{"formula": "tetragonal Pt6ZnIn", "sg": "P4/mmm", "xc": "MACE-MPA-0 (machine-learned potential)", "formation energy from the elements [eV per atom]": -0.3}
{"formula": "Pt", "xc": "DFT-LDA", "lattice parameter a [Å]": 3.889, "experiment": "a = 3.92 Å (fcc)"}
{"formula": "monoclinic ordered In0.5Ga0.5P0.5As0.5", "sg": "Cm", "case": "(001) biaxial strain, ε = -2.25%", "xc": "HSE06@PBE", "calculated VBM–CBM gap [eV]": 0.9}
{"formula": "monoclinic AgCuPdSn", "sg": "Pm", "xc": "SevenNet-0 (machine-learned potential)", "bulk modulus K [GPa]": 105}
{"formula": "spinel CuV2S4", "case": "under an applied pressure of 1.5 GPa", "xc": "DFT-LDA", "electronic DOS in a window of about ±0.4 eV centered on the Fermi energy [states/eV per atom]": 0.845, "spin polarization ratio near the Fermi energy [%]": 56.16, "maximum local spin moment [Bohr magnetons]": 1.433}
{"formula": "tetragonal AlNbO4", "sg": "P-4m2", "case": "under an applied pressure of 5 GPa", "xc": "GGA-PBE", "remark": "without LO-TO splitting", "top zone-centre optical mode [cm⁻¹]": 733}
{"formula": "Ge2Bi2STe4", "sg": "Cm", "xc": "PET-OMat-S (machine-learned potential)", "formation energy from the elements [eV per atom]": -0.1}
{"formula": "monoclinic NbW4Ge3Si7", "sg": "Cm", "xc": "r2SCAN+SOC", "electronic DOS in a window of about ±0.4 eV centered on the Fermi energy [states/eV per atom]": 0.226}